Within GGA-PBEsol, La2LiCuSi2 [P-6m2] is found to have a cell volume per atom of 21.4 Å3/atom.
Within GGA-PBEsol, monoclinic GaAl7P3As4Sb [#6] is found to have a cell volume per atom of 22.6 Å3/atom.
monoclinic TlLa2NaTe4 [#10] was studied in MACE-MPA-0 (machine-learned potential), where its cell volume per atom equals 37.7 Å3/atom.
tetragonal Al7AgY2 [#115] was studied in rev-vdW-DF2, where its cell volume per atom equals 19.6 Å3/atom.
Mn2CoMoO6 [R3] was studied in MACE-MPA-0 (machine-learned potential) (remark: doubtful: it relaxed to a cell whose proportions differ from the given one's by over 8%), where its cell volume per atom equals 12.0 Å3/atom.
Within PET-MAD-S 1.6 (machine-learned potential), cubic SnCa6S8 [#225] is found to have a cell volume per atom of 24.3 Å3/atom.
rhombohedral AuLaO2 [#166] (+1% (0001) biaxial strain) was studied in GGA-PBEsol, where its cell volume per atom equals 19.1 Å3/atom.
orthorhombic TlLiI2 [#63] was studied in HSE, where its cell volume per atom equals 37.8 Å3/atom.
Within vdW-DF-cx, triclinic InTlSr2Br2Cl4 [#1] (remark: doubtful: it relaxed to a cell whose proportions differ from the given one's by over 8%) is found to have a cell volume per atom of 33.7 Å3/atom.
Within BEEF-vdW, tetragonal Ga2CuLiSe4 [#121] is found to have a cell volume per atom of 23.5 Å3/atom.
Mg6La4LiAg [Fmm2] was studied in r²SCAN+SOC, where its cell volume per atom equals 27.4 Å3/atom.
tetragonal LiY2Sb4 [#115] was studied in optB88-vdW, where its cell volume per atom equals 26.4 Å3/atom.
tetragonal SnIrCa [#129] (external pressure of 1.5 GPa) was studied in HSE, where its cell volume per atom equals 22.6 Å3/atom.
Within optPBE-vdW, monoclinic SnSi4Ge2C [#8] is found to have a cell volume per atom of 19.8 Å3/atom.
Within AM05, rhombohedral CaBaPCl [#160] is found to have a cell volume per atom of 29.6 Å3/atom.
Hf4CN3 [P4/mmm] was studied in mBEEF, where its cell volume per atom equals 11.5 Å3/atom.
tetragonal Al2CsKSi2 [#99] was studied in MACE-MPA-0 (machine-learned potential), where its cell volume per atom equals 28.3 Å3/atom.
As measured, Al (Fm-3m) has a volume of 16.60 Å³/atom (diffraction). Within r²SCAN, Al [P6/mmm] is found to have a cell volume per atom of 16.5 Å3/atom.
tetragonal beryllium acetylide (BeC2) [#136] was studied in r²SCAN+rVV10, where its cell volume per atom equals 9.6 Å3/atom.
cubic IrPbLiH6 [#216] was studied in HSE, where its cell volume per atom equals 10.8 Å3/atom.
tetragonal AlCu3S4 [#121] (uniaxial [001] strain of +0.75%) was studied in HISS, where its cell volume per atom equals 17.9 Å3/atom.
monoclinic AlInS3 [#12] was studied in BEEF-vdW, where its cell volume per atom equals 25.2 Å3/atom.
YScRuAg [P4mm] was studied in DFT-LDA, where its cell volume per atom equals 18.6 Å3/atom.
tetragonal Zn2TiSi [#123] (+2% (001) biaxial strain) was studied in SOGGA, where its cell volume per atom equals 14.0 Å3/atom.
trigonal Ta8Si3C [#164] was studied in HSE, where its cell volume per atom equals 16.6 Å3/atom.
LiInSSe [I212121] (-1.5% uniaxial strain along [100]) was studied in GGA-PBEsol, where its cell volume per atom equals 23.9 Å3/atom.
Within r²SCAN, cubic GaZnPdRh [#216] is found to have a cell volume per atom of 13.7 Å3/atom.
Within TM, In4NAs3 [P3m1] is found to have a cell volume per atom of 24.7 Å3/atom.
rhombohedral Lu3S2 [#166] was studied in BEEF-vdW, where its cell volume per atom equals 22.5 Å3/atom.
trigonal SnGeSi4 [#156] was studied in DFT-LDA, where its cell volume per atom equals 21.9 Å3/atom.
monoclinic calcium peroxide (CaO2) [#15] (uniaxial [010] strain of +3%) was studied in r²SCAN+D4, where its cell volume per atom equals 12.4 Å3/atom.
Within GFN1-xTB (tight binding), monoclinic AlB3N4 [#6] is found to have a cell volume per atom of 8.0 Å3/atom.